## ordered Si0.5Ge0.5 (R3m), under biaxial strain of +1% in the (0001) plane
r2SCAN results
remark: without LO-TO splitting
ω_max(Γ): 458 cm^-1
lab value: Si0.5Ge0.5 (diamond-type random alloy, Fd-3m): highest zone-centre phonon = 490 cm⁻¹ (film, 300 K, Raman scattering)

## ordered Hf0.4Ti0.6C (R-3m)
PET-MAD-S 1.6 (machine-learned potential) results
remark: without LO-TO splitting
ω_max(Γ): 713 cm^-1

## Zn3GaPAs2 (P-6m2)
PET-OMAD-S (machine-learned potential) results
remark: without LO-TO splitting
ω_max(Γ): 377 cm^-1

## PbSO4 (lead sulphate) (Pmn2_1)
SevenNet-l3i5 (machine-learned potential) results
remark: without LO-TO splitting
ω_max(Γ): 1046 cm^-1
lab value: PbSO4 (Pnma): highest zone-centre phonon = 1157 cm⁻¹ (Raman)

## WTiSi2 (Pmc2_1)
PET-OMat-S (machine-learned potential) results
remark: without LO-TO splitting
ω_max(Γ): 436 cm^-1

## LuSc4N5 (I4/m)
PET-OMat-S (machine-learned potential) results
remark: without LO-TO splitting
ω_max(Γ): 554 cm^-1

## Zr3Nb3C4 (P3m1)
MACE-MPA-0 (machine-learned potential) results
remark: without LO-TO splitting
ω_max(Γ): 549 cm^-1

## ZrGe4SiN8 (C2/m)
PET-OMat-S (machine-learned potential) results
remark: without LO-TO splitting
ω_max(Γ): 815 cm^-1

## ordered ZnSe0.5Te0.5 (P3m1), +4.5% shear deformation between [11-20] and [1-100]
PET-OMAD-S (machine-learned potential) results
remark: without LO-TO splitting
ω_max(Γ): 210 cm^-1

## YSc2N3 (I4/mmm)
r2SCAN results
remark: without LO-TO splitting
ω_max(Γ): 603 cm^-1

## Cu2InGaO4 (P-6m2), +1.5% uniaxial strain along [0001], other dimensions held
SevenNet-l3i5+D3(BJ) (machine-learned potential) results
remark: without LO-TO splitting
ω_max(Γ): 678 cm^-1

## CuAlS2 (copper aluminum sulfide) (R-3m)
PBE+D3(BJ) results
remark: without LO-TO splitting
ω_max(Γ): 487 cm^-1
lab value: CuAlS2 (I-42d): highest zone-centre phonon = 446 cm⁻¹ (single crystal, 300 K, Raman scattering)